| Crystal | Space group | Case | experiment | Method | Volume [Å³ per atom] |
|---|---|---|---|---|---|
| GeBi$_{2}$S$_{2}$Te$_{2}$ | R3m | - | - | rev-vdW-DF2 | 27.5 |
| double perovskite NbYBa$_{2}$O$_{6}$ | - | +0.75% biaxial strain in the (110) plane | unstrained NbYBa2O6 (Fm-3m): volume = 14.99 Å³/atom (diffraction) | SevenNet-0 (machine-learned potential) | 15.9 |
| Sb2Te3 | R-3m | - | volume = 31.97 Å³/atom (302 K, diffraction) | PET-OMAD-S+D3(BJ) (machine-learned potential) | 29.6 |
| Zr₂CaBaO₆ | P4/mmm, No. 123 | under 10 GPa pressure | - | rigid-ion Morse (force field) | 13.7 |
| SbIn$_{2}$Bi$_{3}$ | P$\bar{6}$m2 | -1.5% biaxial strain in the (10-10) plane | - | DFT (PBE) | 32.3 |
| ordered Ga$_{0.5}$Al$_{0.5}$Sb | P3m1 | -1% biaxial strain in the (10-10) plane | - | PET-OMAD-S (machine-learned potential) | 28.4 |
| YTaS4 | P-4m2 | - | - | MACE-MPA-0 (machine-learned potential) | 20.6 |
| ordered Ge$_{0.625}$Si$_{0.375}$ | Cm | - | - | PET-MAD-S 1.6 (machine-learned potential) | 21.7 |